PBE run on wurtzite SiC finished: atomic volume = 10.6 Å3/atom [measured: volume = 10.34 Å³/atom (diffraction)]
Stillinger-Weber (force field) run on CdHgSTe in R3m, No. 160, (0001)-plane biaxial strain: +1.5% finished: atomic volume = 29.6 Å3/atom
revTPSS run on Sc2GeHfO7 in Cm, No. 8 finished: atomic volume = 13.8 Å3/atom
optB88-vdW run on CoPt3Si4 in Pm, No. 6 finished: D(E) averaged from about 0.2 eV below to about 0.2 eV above E_F = 0.283 states/eV per atom
HSEsol run on Al8As7Sb in Pm, No. 6, ε = +2.4% along [010], all other strain components zero finished: theoretical E_gap = 1.87 eV
MACE-MPA-0 (machine-learned potential) run on wurtzite SnC in P63mc finished: formation energy = 0.74 eV/atom
MACE-MPA-0 (machine-learned potential) run on Zn2SeTe in P3m1, No. 156, pressure: 4 GPa finished: wavenumber of the lowest-lying optical phonon at the Brillouin zone centre (negative if imaginary) = 41.68 cm⁻¹
PBEsol run on MnBi2S4, sheet (remark: without LO-TO splitting) finished: highest optical phonon frequency at Γ = 279 cm⁻¹